According to SevenNet-l3i5 (machine-learned potential), Yb3Ag2HgGe3 (Cm) has a bulk modulus B0 of 58 GPa.
According to MACE-MPA-0 (machine-learned potential), La₄RhAu₂In (R-3m, no. 166) has a V/N of 27 Å^3/atom.
According to r2SCAN+SOC, Ba₂Nb₅O₉ (P4/mmm, no. 123) ((001)-plane biaxial strain: +3%) has a V/N of 14 Å^3/atom. As measured, unstrained Ba2Nb5O9 (P4/mmm) has a volume of 13.29 Å³/atom (diffraction).
At the HSE06 level, BaSr₂Lu₂O₆ (I4/mmm, no. 139) shows a calculated band gap Eg of 3.9 eV.